r²SCAN gives NbGeAs [P4/nmm] an average volume per atom of 17.0 A^3/atom.
r²SCAN predicts that the CuAu-I-type platinum manganese (101) surface has a surface energy per unit area of 1.76 J m-2.
r²SCAN gives NaTh2N3 [P63/mmc] a modulus of rigidity of 23 GPa and an elastic modulus (E) of 64 GPa.
r²SCAN predicts that Au2SmSi2 [I4/mmm, tetragonal] has an enthalpy of formation of -0.65 eV atom⁻¹.
r2SCAN+D4 predicts that the lanthanum dibromide (01-13) surface [P-3m1, trigonal] (remark: perhaps lowered by a distortion) has a surface energy per unit area of 0.21 J m-2.
HSE gives SrPtO3 [Cmcm] a theoretical E_gap of 2.81 eV.
r²SCAN predicts that IrCoSi2 [P2_1/m, monoclinic] has a bulk elastic modulus of 224 GPa.
r²SCAN gives WCu3AsSe3 [P2, monoclinic] (nonmagnetic calculation) an enthalpy of formation of -0.29 eV atom⁻¹.
r²SCAN gives Cu8Ba3KS8 [C2/m, monoclinic] an enthalpy of formation of -1.02 eV atom⁻¹.
r2SCAN+rVV10 predicts that CsTmZrSe4 [P-1] has an enthalpy of formation of -1.86 eV atom⁻¹.
r²SCAN gives Zr6Au3C4 [P63/mmc] a modulus of rigidity of 80 GPa and an elastic modulus (E) of 207 GPa.
r²SCAN gives GaSc3Bi4Ba8O24 [Pm-3m, cubic] a ρ_calc of 7.21 g cm⁻³, an energy above the lowest-energy combination of other phases of 2 meV/atom and an E_coh per atom of 5.26 eV atom⁻¹.
r2SCAN+U predicts that Ba4Cu3O10S [I-43m, cubic] has a theoretical min. direct gap of 1.27 eV.
r2SCANh predicts that TlAg8Mg16Ga7S32 [P-42m] has an average volume per atom of 22.3 A^3/atom.
r²SCAN predicts that MoTi4N5 [I4/mmm, tetragonal] has a ρ_calc of 6.17 g cm⁻³, an energy above the lowest-energy combination of other phases of 72 meV/atom, an E_coh per atom of 6.42 eV atom⁻¹ and an electronic density of states at the Fermi level N(EF) of 0.41 per eV per atom.
r²SCAN predicts that CoSbS [Pbca] has an average volume per atom of 16.8 A^3/atom. As measured, it has a volume of 16.90 Å³/atom (diffraction).
HSE predicts that YSmCs2S4 [Pmma, orthorhombic] (remark: 4f levels left out) has a theoretical E_gap of 3.12 eV.
r2SCAN+U gives Al2FeLi3O6 [P4_32_12, tetragonal] (remark: the magnetic order is undecided) a total magnetic moment per atom of 0.42 Bohr magnetons per atom.
r²SCAN gives InRhSb [F-43m, cubic] an average volume per atom of 21.3 A^3/atom.
r2SCAN+rVV10 gives LaAlN2 [P4/nmm] an average volume per atom of 13.1 A^3/atom.
r²SCAN gives the TiAlBiPbO6 (11-20) surface [R3m, rhombohedral] (remark: may be polar) a surface energy per unit area of 2.53 J m-2.
r2SCAN+rVV10 predicts that the TiTl4O4 (110) surface [I-4, tetragonal] has a surface energy per unit area of 0.33 J m-2.
r²SCAN gives Al7Co2Fe2 [C2/m, monoclinic] an enthalpy of formation of -0.30 eV atom⁻¹.
DD-r2SCANH with spin-orbit coupling predicts that ilmenite-type zinc metagermanate has an Eg^dir − Eg (DD-r2SCANH) of 0.19 eV.